DFT results

MACE-MPA-0 (machine-learned potential) gives BaCa2LaAu in P4/mmm (remark: without LO-TO splitting) a highest-frequency Γ mode without LO–TO splitting of 183 cm^-1.
r²SCAN predicts that YHf₂N₃ in P-3m1 (uniaxial strain ∥ [0001]: -2%) (remark: without LO-TO splitting) has a highest-frequency Γ mode without LO–TO splitting of 538 cm^-1.
r2SCAN+rVV10 gives Mo₄S₃SeTe₄ in P3m1 (ε_biax = +0.8% in the (0001) plane) (remark: without LO-TO splitting) a highest-frequency Γ mode without LO–TO splitting of 427 cm^-1.
GAM gives CrIn₄ in Im-3m (remark: without LO-TO splitting) a highest-frequency Γ mode without LO–TO splitting of 250 cm^-1.
GGA-PBEsol predicts that ZnGaAlS₂O₂ in C2 (ε_biax = -2% in the (001) plane) (remark: without LO-TO splitting) has a highest-frequency Γ mode without LO–TO splitting of 709 cm^-1.
LDA predicts that ordered Rb₀.₅K₀.₅Br in Fm-3m (remark: without LO-TO splitting) has a highest-frequency Γ mode without LO–TO splitting of 96 cm^-1.
r²SCAN gives rhombohedral Ba₂BiTaO₆ (pressurized to 5 GPa) (remark: without LO-TO splitting) a highest-frequency Γ mode without LO–TO splitting of 805 cm^-1.
rVV10 gives AgNCO in P2₁/m (uniaxial strain ∥ [100]: -1.5%) (remark: without LO-TO splitting) a highest-frequency Γ mode without LO–TO splitting of 2159 cm^-1. Measurements on unstrained AgNCO (P21/m) find a highest zone-centre phonon of 2152 cm⁻¹ (powder, FT-IR absorption).
GGA-PBEsol predicts that TiRhNiAl in F-43m (remark: without LO-TO splitting) has a highest-frequency Γ mode without LO–TO splitting of 315 cm^-1.
HSE06+D3(BJ) predicts that V₃Te₂ in I4/mmm (remark: without LO-TO splitting) has a highest-frequency Γ mode without LO–TO splitting of 358 cm^-1.
LDA predicts that Br in Fmmm (at 2 GPa) (remark: without LO-TO splitting) has a highest-frequency Γ mode without LO–TO splitting of 239 cm^-1. As measured, Br (Cmce) at ambient pressure has a highest zone-centre phonon of 302 cm⁻¹ (Raman spectroscopy).
PET-OMat-S (machine-learned potential) predicts that HfFeNiSi₂ in I-4m2 (uniaxial strain ∥ [001]: -2.4%) (remark: without LO-TO splitting) has a highest-frequency Γ mode without LO–TO splitting of 543 cm^-1.
HSE gives Mg₂HgSeTe₂ in Cm (at the lattice parameters of Cd₂HgSeTe₂) (remark: without LO-TO splitting) a highest-frequency Γ mode without LO–TO splitting of 259 cm^-1.
rev-vdW-DF2 gives Sb₄Se₄TeS in P2/m (remark: without LO-TO splitting) a highest-frequency Γ mode without LO–TO splitting of 196 cm^-1.
HISS predicts that TiAgF6 in P-1 (+1.5% biaxial strain in the (001) plane, other dimensions held) (remark: without LO-TO splitting) has a highest-frequency Γ mode without LO–TO splitting of 686 cm^-1.
HSE gives TiO in P-6m2 (remark: without LO-TO splitting) a highest-frequency Γ mode without LO–TO splitting of 543 cm^-1.